First-principles data

When Zr₂TiN (P6₃/mmc, No. 194) is calculated with DFT (PBE), the calculated band gap is 0.00 eV.

When CdSb (Pbca) (-3% biaxial strain in the (010) plane, other dimensions held) is calculated with DFT (PBE) (remark: doubtful), the energy relative to the unstrained structure is 17.12 meV per atom.

We ran PBE+SOC on HfMoCN (P3m1, No. 156) and found that its density of states N(E) averaged over approximately E_F ± 0.2 eV is 0.366 states/eV per atom and its average band velocity magnitude at E_F is 3.796 10⁵ m/s.

When CdBiS₂Cl (Pnma, No. 62) (-3% biaxial strain in the (100) plane, other dimensions held) is calculated with DFT (PBEsol), the calculated lowest direct bandgap is 2.082 eV.

When ZrSiCSn (P3m1, No. 156) (on the lattice of GeSiCSn) is calculated with DFT-LDA, the density of states N(E) averaged over approximately E_F ± 0.4 eV is 0.576 states/eV per atom.

When KLaHf₂Se₆ (P4/mmm, No. 123) is calculated with MACE-MPA-0 (machine-learned potential), the softest optical mode frequency at q = 0 (negative if unstable) is -62.08 cm-1.

We ran SevenNet-0+D3(BJ) (machine-learned potential) on YSc₄GaN₆ (Cm, No. 8) and found that its ΔH_f is -1.72 eV per atom.

When ScInN₂ (R3̄m, No. 166) is calculated with WC, the calculated lowest direct bandgap is 2.260 eV.

We ran DFT (PBE) on AuCr₂MnO₄ (C2/m, No. 12) and found that its volume is 11.9 Å³/atom.

When Ti3Si3N8 (R3) is calculated with DFT (PBE), the directionally averaged hole effective mass (harmonic mean) is 1.603 m₀.

We ran DFT (PBE) on Ba3Ti2ZrO9 (Cmmm) (-1.6% biaxial strain in the (001) plane) and found that its energy relative to the unstrained structure is 7.666 meV per atom and its mean in-plane stress σ_∥ (positive = tensile) is -5.555 GPa.

When zinc-blende GaN (F-43m) (+2.4% biaxial strain in the (110) plane, other dimensions held) is calculated with DFT (PBE) (remark: without LO-TO splitting), the highest phonon wavenumber at q = 0 (without LO–TO splitting) is 494 cm-1. Experiment gives unstrained GaN (F-43m) a highest zone-centre phonon of 552 cm⁻¹.

When TaW2SnSe3S5 (P3m1) (+2.4% biaxial strain in the (0001) plane) is calculated with PBE+D3(BJ) (remark: doubtful: the k-mesh, or the interpolation on it, may be too coarse), the lattice constant c is 24.55 angstrom, the ρ is 7.216 g/cm3, the mean nearest-neighbor separation is 2.518 angstrom and the ε_zz (z normal to the (0001) plane) is -1.597 %.

When Ni₂PAs (Amm2, No. 38) is calculated with DFT (PBEsol), the density of states N(E) averaged over approximately E_F ± 0.4 eV is 0.531 states/eV per atom.

We ran DFT (PBE) on KLiBi₂O₆ (R3, No. 146) and found that its calculated band gap is 0.32 eV.

We ran PBE+D3(BJ) on Mo₂S₃Se (P3m1, No. 156) (+3.6% shear strain between [11-20] and [0001]) (remark: without LO-TO splitting) and found that its highest phonon wavenumber at q = 0 (without LO–TO splitting) is 462 cm-1.

We ran SevenNet-0 (machine-learned potential) on Sn₂CGe (R3m, No. 160) (remark: doubtful: it relaxed to a cell whose proportions differ from the given one's by over 8%; without LO-TO splitting) and found that its highest phonon wavenumber at q = 0 (without LO–TO splitting) is 493 cm-1.

When InGa2Sb2As (P3m1) is calculated with RPBE, the density of states N(E) averaged over approximately E_F ± 0.2 eV is 0.069 states/eV per atom.

When cubic Laves phase ZrV₂ (-1% biaxial strain in the (110) plane) is calculated with SevenNet-l3i5 (machine-learned potential), the volume is 16.6 Å³/atom. In the lab, unstrained ZrV2 (Fd-3m) shows a volume of 17.23 Å³/atom (diffraction).

We ran DFT-LDA on L12 Pt₃Fe (remark: not the ground state; doubtful) and found that its longitudinal sound velocity v_l (polycrystalline) is 4.654 km/s, its aggregate shear-wave velocity V_S is 2.327 km/s and its Debye temperature from elastic constants is 321.9 K.

We ran DFT (PBE) on NiCu (Cmmm, No. 65) (at 12 GPa) (remark: doubtful) and found that its density of states N(E) averaged over approximately E_F ± 0.2 eV is 0.841 states/eV per atom.

We ran DFT-LDA on GaSb (gallium antimonide) (I4̄m2, No. 119) (at 1.5 GPa) and found that its calculated band gap is 0.00 eV. Measurements on GaSb (zinc blende, F-43m) at ambient pressure find a band gap of 0.72 eV (300 K, optical absorption).

When Si₈C₇Ge (Pm, No. 6) is calculated with PET-OMAD-S (machine-learned potential), the Debye temperature from elastic constants is 930.6 K.

We ran DFT (PBE) on NiPdGe₂ (P2₁/m, No. 11) and found that its ΔH_f is -0.36 eV per atom.

We ran DFT (PBE) on Ru4Pd3 (R3) (at 10 GPa) and found that its volume is 13.8 Å³/atom.

When Mn₃Co₂NiPb₆ (Cmmm, No. 65) is calculated with MACE-MPA-0 (machine-learned potential) (remark: without LO-TO splitting), the highest phonon wavenumber at q = 0 (without LO–TO splitting) is 169 cm-1.

When Li2TaPO6 (R-3) is calculated with PET-OMat-S (machine-learned potential), the elastic stiffness constant C44 is 152.2 GPa, the ν_H is 0.217, the longitudinal sound velocity v_l (polycrystalline) is 7.716 km/s, the aggregate shear-wave velocity V_S is 4.638 km/s and the Debye temperature from elastic constants is 731.1 K.

We ran PET-OMat-S (machine-learned potential) on RhCuAl₂ (P4/mmm, No. 123) and found that its B_0 is 147 GPa.

When PtPbSTe (R3m, No. 160) is calculated with DFT (PBEsol), the ΔH_f is -0.25 eV per atom.

We ran rev-vdW-DF2 on SnSb₂Te₄ (R3̄m, No. 166) (+0.8% biaxial strain in the (0001) plane) and found that its ε_zz (z normal to the (0001) plane) is -0.899 %.

When HfZr3S8 (Pmm2) is calculated with DFT (PBE), the electron effective mass m* is 0.19 m₀.

When SnSi₃ (P4̄m2, No. 115) (on the lattice of GeSi3) is calculated with GFN1-xTB (tight binding), the elastic stiffness constant C11 is 154.5 GPa, the elastic stiffness constant C12 is 80.50 GPa, the elastic stiffness constant C13 is 99.77 GPa, the elastic stiffness constant C33 is 141.5 GPa and the elastic stiffness constant C44 is -18.45 GPa.